DFT results

compound	symmetry	system	measured	method	remark	result
Li2InGaSe4	I-4, No. 82	-	-	SOGGA11	-	conduction-band effective mass 0.43 m_e
Ti2Se	P63/mmc, No. 194	-2.4% biaxial strain in the (0001) plane	unstrained Ti2Se (Pnnm): volume 16.46 Å³/atom (diffraction)	HSE	-	cell volume per atom 16.6 Å³/atom
InAlPSb	R3m	on the lattice of InGaPSb	-	vdW-DF3-opt2	-	computed band-gap energy 0.00 eV
Pb4CdSnSe6	P-3m1	-	-	HSE	-	computed minimum direct band gap 0.628 eV
GaAl3AsBi3	P3m1, No. 156	-	-	GGA-PBEsol	without LO-TO splitting	highest Γ-point phonon frequency 335 cm-1
TeO3	P6322	-	TeO3 (VF3-type rhombohedral (phase I, beta-TeO3), R-3c): band gap 3.25 eV (powder)	LDA	doubtful: the gap is so narrow that the bands may be crossed or inverted	computed band-gap energy 0.10 eV
Al2Ga2PAsSb2	Amm2, No. 38	-	-	HSE03	-	computed band-gap energy 0.75 eV
Lu2HfO5	Cmcm, No. 63	-	-	GGA-PBEsol	-	cell volume per atom 14.7 Å³/atom
NaLi2Sb	R3m, No. 160	-	-	B3PW91	-	computed minimum direct band gap 1.540 eV
silicon(IV) oxide (SiO2)	Ibam, No. 72	-2.4% biaxial strain in the (010) plane	unstrained SiO2 (amorphous, fused silica): band gap 9.0 eV (298 K)	r²SCAN	-	computed band-gap energy 6.53 eV
NbPb2CGe2	I-4m2	-	-	GGA-PBEsol	-	heat of formation 0.92 eV per atom
FePtNi10	C2/m, No. 12	-1.6% uniaxial strain along [010]	-	GGA-PBEsol	-	net magnetic moment μ 0.78 μB/atom
CsMgAgTe2	Cmme, No. 67	-	-	r²SCAN	-	theoretical density 4.706 g/cm3; mean nearest-neighbor separation 2.949 Å; length of lattice vector a 6.765 Å; unit-cell parameter b 15.68 Å; lattice constant c 6.921 Å; ⟨dNN⟩ (Te site, 3-fold coordination) 2.764 Å
Hf2RuN3	Immm	-	-	HSE03+SOC	-	N(E) within ~0.2 eV of EF 0.200 states/eV per atom
LaOsSi3	I4mm	-1% biaxial strain in the (001) plane	-	r²SCAN	-	lowest zone-centre optic mode frequency (negative when imaginary) 122.8 cm-1
Nb5Mo3	P4/mmm, No. 123	-	-	GGA-PBEsol	-	lowest zone-centre optic mode frequency (negative when imaginary) 59.20 cm-1; phonon resistivity ρph perpendicular to c at T = 300 K 5.884 μΩ-cm; phonon-limited electrical resistivity ρc at 300 K 8.511 μΩ-cm; electron-phonon coupling strength λ 0.338; electron MFP at 300 K 10.94 nm